Computed values

Q: What does SevenNet-0 (machine-learned potential) give for trigonal Pr2O2S [P-3m1, #164]?
A: The volume is 19 Å³ per atom.

Task: estimate the DFT (PBE) result for tetragonal Sn2Mn [I4/mcm, #140] (uniaxially strained by -1% along [100]).
Answer: volume 20 Å³ per atom
In the lab, unstrained Sn2Mn (I4/mcm) shows a volume of 20.13 Å³/atom (diffraction).

Task: estimate the DFT-LDA result for HgTe [F-43m].
Answer: volume 34 Å³ per atom
Experimentally, HgTe (F-43m) has a volume of 34.01 Å³/atom (diffraction).

Task: estimate the DFT (PBEsol) result for orthorhombic Ti2NbHfO8 [Pmmm, #47] (+2% isotropic strain within the (001) plane).
Answer: volume 12 Å³ per atom

Q: What does DFT-LDA give for hexagonal Y4As2S3 [P-6m2, #187]?
A: The volume is 24 Å³ per atom.

Q: What does PBE+D3(BJ) give for monoclinic TiZrS2Se2 [Pm, #6] (+2.4% isotropic strain within the (100) plane)?
A: The volume is 22 Å³ per atom.

Task: estimate the PET-OMAD-S (machine-learned potential) result for trigonal ZnMgO2 [P3m1, #156] (uniaxially strained by -2.4% along [11-20]).
Answer: volume 12 Å³ per atom

Task: estimate the DFT (PBEsol) result for trigonal Cd3SeTe2 [P3m1, #156].
Answer: volume 32 Å³ per atom

Task: estimate the PET-MAD-S 1.6 (machine-learned potential) result for LaAgOS [P4/nmm].
Answer: volume 19 Å³ per atom
Experiment gives it a volume of 18.53 Å³/atom (diffraction).

Task: estimate the GFN1-xTB (tight binding) result for hexagonal MoW3S8 [P-6m2, #187] (uniaxially strained by +0.5% along [1-100]).
Answer: volume 17 Å³ per atom

Task: estimate the DFT (PBE) result for orthorhombic TiHfSi4 [F222, #22] (external pressure of 7.5 GPa).
Answer: volume 15 Å³ per atom

Task: estimate the SevenNet-0 (machine-learned potential) result for orthorhombic ZnMgSiO4 [Imma, #74] (uniaxially strained by +1.2% along [001]).
Answer: volume 10 Å³ per atom

Task: estimate the DFT (r2SCAN) result for η-Sn4Au [Ccce, #68] (-0.75% isotropic strain within the (010) plane).
Answer: volume 25 Å³ per atom
In the lab, unstrained Sn4Au (Aea2) shows a volume of 24.84 Å³/atom (diffraction).

Task: estimate the rev-vdW-DF2 result for rhombohedral TaAuLiCl6 [R3, #146].
Answer: volume 23 Å³ per atom

Q: What does PET-OMat-S (machine-learned potential) give for B2 ZnMn [Pm-3m, #221] (-3.6% isotropic strain within the (001) plane)?
A: The volume is 14 Å³ per atom.
Experiment gives unstrained ZnMn (Pm-3m) a volume of 14.47 Å³/atom (diffraction).

Task: estimate the PET-OMAD-S (machine-learned potential) result for double perovskite Cs2AgInBr6 [Fm-3m].
Answer: volume 33 Å³ per atom